Calculated properties

DFT-PBEsol run on WAg in Cmme finished: density of states at the Fermi energy = 0.457 states/eV per atom, average Fermi velocity = 6.012 10⁵ m/s
MACE-MPA-0 (machine-learned potential) run on LaIn3 in Pm-3m finished: Hill-averaged shear modulus G_H = 30.71 GPa, Young's modulus E in the Hill approximation = 75.97 GPa, C11 = 80.01 GPa, C12 = 32.20 GPa, C44 = 36.31 GPa, isotropic Poisson ratio (VRH) = 0.237
DFT-r2SCAN run on Cr3Ge in Pm-3n finished: cell volume per atom = 12 Å³ per atom
DFT-PBE run on pre-perovskite PbTiO3 in I4/m, +1% uniaxial strain along [001] finished: mean transverse strain ε_trans = -0.456 %
SevenNet-0 (machine-learned potential) run on BaAl2ZrO6 in P4/mmm finished: Hill-averaged shear modulus G_H = 94.95 GPa, Young's modulus E in the Hill approximation = 245.9 GPa, C11 = 303.7 GPa, C12 = 179.5 GPa, C13 = 128.6 GPa, C33 = 318.4 GPa
PET-OMat-S (machine-learned potential) run on NiGa2O4 in R3m, +0.75% uniaxial strain along [0001] finished: cell volume per atom = 11 Å³ per atom
r²SCAN+rVV10 run on InGaSeTe in P-6m2 finished: softest optical mode frequency at q = 0 (negative if unstable) = 24.21 cm^-1
DFT-PBEsol run on PdCuNiSn in F-43m finished: D_calc = 10.18 g/cc, average nearest-neighbor distance = 2.640 Å, lattice parameter a = 6.098 Å, mean distance between the palladium site and the 8 closest atoms = 2.640 Å
DFT-PBE run on Pt3NiGe2Si2 in Pm, -1.2% biaxial strain in the (001) plane finished: electronic density of states near the Fermi level (within about 0.2 eV) = 0.304 states/eV per atom, strain energy = 3.282 meV per atom, direction-averaged in-plane stress σ_ip (positive for tension) = -2.773 GPa
SevenNet-l3i5+D3(BJ) (machine-learned potential) run on Ga4Se3S in P3m1, -2.4% biaxial strain in the (0001) plane (remark: without LO-TO splitting) finished: highest optical phonon frequency at Γ = 315 cm^-1; vs experimental value: unstrained Ga4Se3S (alloy, P-6m2): highest zone-centre phonon = 324.9 cm⁻¹ (300 K, Raman scattering)
DFT-PBE run on CoCuAl in F-43m finished: cell volume per atom = 14 Å³ per atom
DFT-PBEsol run on Ti4Si3Ge in Fmmm, +2.4% uniaxial strain along [001], other dimensions held finished: electronic density of states near the Fermi level (within about 0.2 eV) = 0.614 states/eV per atom, strain energy = 3.738 meV per atom, uniaxial stress (+ tensile, − compressive) = 3.427 GPa
PBE+D3 run on Cd2SnMgO4 in P4mm finished: computed energy band gap = 0.2 eV
PBE+U run on InCuGa2O4 in P-6m2, +2.25% shear strain between [0001] and [11-20] finished: computed energy band gap = 0.0 eV
MACE-MPA-0 (machine-learned potential) run on Cd4S3Se in Pmm2, +1.6% biaxial strain in the (001) plane (remark: without LO-TO splitting) finished: highest optical phonon frequency at Γ = 262 cm^-1
PBE+D3(BJ) run on trigonal tellurium, +0.75% uniaxial strain along [11-20] finished: strain energy = 0.183 meV per atom, uniaxial stress (+ tensile, − compressive) = 0.242 GPa
DFT-PBE run on Cd4ZnO5 in I4/mmm finished: cell volume per atom = 13 Å³ per atom
DFT-PBEsol run on sodium bismuth sulfide in R-3m, at 4.5 GPa finished: softest optical mode frequency at q = 0 (negative if unstable) = 107.9 cm^-1, ε_∞ (isotropic average) = 8.918
DFT (LDA) run on K2PtSeS in Pmmm, -1.6% biaxial strain in the (001) plane finished: computed energy band gap = 0.9 eV
DFT-PBE run on HfTi3O8 in Immm finished: cell volume per atom = 11 Å³ per atom
DFT-PBE run on Fe5Co4Pt2Ni3 in P4mm, -3% uniaxial strain along [001] finished: cell volume per atom = 12 Å³ per atom
DFT-PBE run on SnSiO4 in P21 finished: CBM effective mass = 0.59 m_0
DFT-PBEsol run on GaAlSb2 in Pm, -1.6% uniaxial strain along [010] finished: lattice parameter a = 7.546 Å, b-axis length = 4.286 Å, unit-cell parameter c = 10.65 Å, D_calc = 4.920 g/cc, average nearest-neighbor distance = 2.646 Å, min. Ga–1NN distance = 2.640 Å
DFT-PBE run on YScSi2O7 in C2, +2% biaxial strain in the (010) plane finished: cell volume per atom = 13 Å³ per atom
DFT-r2SCAN run on VSnS4 in Cmmm finished: electronic density of states near the Fermi level (within about 0.2 eV) = 0.301 states/eV per atom, degree of spin polarisation around E_F = 74.35 %, maximum local spin moment = 1.420 Bohr magnetons
DFT (LDA) run on GeBiSbSe4 in R3m finished: formation energy = -0.2 eV/atom
MACE-MPA-0 (machine-learned potential) run on Zr2TiNbC2Si2 in Pmm2, -0.8% biaxial strain in the (010) plane finished: strain energy = 1.373 meV per atom, direction-averaged in-plane stress σ_ip (positive for tension) = -1.819 GPa
DFT-PBE run on Mn4GeS8 in F-43m finished: total magnetic moment per atom = 0.3 μB/atom
DFT-PBE run on Pb4SeTe3 in R-3m finished: cell volume per atom = 34 Å³ per atom
DFT-r2SCAN run on Y2CoTiO6 in Fm-3m, on the lattice of La2CoTiO6 finished: total magnetic moment per atom = 0.3 μB/atom
DFT-PBE run on InGa2YN4 in P-42m finished: hole effective mass m_h* harmonically averaged over directions = 1.641 m_0, Hill-averaged shear modulus G_H = 49.59 GPa, Young's modulus E in the Hill approximation = 132.4 GPa, C11 = 170.1 GPa, C12 = 111.8 GPa
DFT-PBEsol run on Sr2MgWSe6 in I4/m (remark: doubtful) finished: electronic density of states near the Fermi level (within about 0.2 eV) = 0.310 states/eV per atom